Computed values

In6Se5S in No. 8, freestanding sheet, 1 layer by PBE0@PBE → theoretical smallest direct gap 3.089 eV
Bi4Se3SI4 in No. 6 by DFT (PBEsol) (remark: doubtful: the cell and its end members may not have kept one structure) → energy of mixing from BiSI and BiSeI in the Pnma structure 1.532 meV/atom
rutile MoO2 (100) surface, 6.9 Å film by DFT (PBEsol) → work function 4.5 eV [experiment: MoO2 (P21/c): work function = 5.9 eV (photoemission spectroscopy)]
Li2O (110) surface in No. 225, 14.7 Å film by PW91 → electron affinity 1.5 eV
M-type TaLuO4 in No. 15, Nb substituting for Ta (NbTa), 1 in 4 by HSE06@PBE → theoretical widest gap near the Fermi level 5.711 eV, theoretical gap between filled and empty levels 5.711 eV
PtHfS4 in No. 10, freestanding sheet, 2 layers by rev-vdW-DF2 (remark: doubtful: the cells may differ in a second way, such as a distortion that only some of them made, so their differences needn't come from the stated change) → mean distance to the nearest neighbour 2.434 Å, height between the outermost atoms 8.749 Å, mean spacing of the layers 5.668 Å
ordered AlAs0.8Sb0.2 (11-20) surface in No. 160, 8.2 Å film by r2SCAN meta-GGA → ionization potential 5.4 eV
2H-MoSe2 by HSE06@PBE → theoretical widest gap near the Fermi level 1.186 eV, theoretical gap between filled and empty levels 1.186 eV [experiment: band gap = 1.14 eV (2H, single crystal, 300 K, photoluminescence)]
WGeSi in No. 107, In substituting for Si (InSi), 20% In by r2SCAN meta-GGA → lattice constant a 3.304 Å, lattice constant c 8.154 Å, mean distance from the doped site to its 10 nearest neighbours 2.772 Å, change in volume per atom 4.270 %
Ga3AsN2 (010) surface in No. 36, 8.9 Å film by r2SCAN meta-GGA → ionization potential 5.4 eV
ordered HgSe0.75Te0.25 in No. 156 by PBEsol0 → theoretical widest gap near the Fermi level 0.672 eV, theoretical gap between filled and empty levels 0.672 eV
Ni3Mo2P (10-10) surface in No. 194, 4.1 Å film by DFT-LDA → work function 4.8 eV
rock salt InN (001) surface, 11.6 Å film by SevenNet-0 (machine-learned potential) → surface energy 0.3 J/m²
InScLa2O6 (010) surface in No. 14, 11.5 Å film by DFT (PBE) → surface energy 1.1 J/m²
BiInAg (010) surface in No. 44, 4.2 Å film by PET-MAD-S 1.6 (machine-learned potential) → surface energy 0.3 J/m²
baddeleyite-type TaNO by DFT (PBE) → theoretical band gap 1.9 eV [experiment: band gap = 2.5 eV]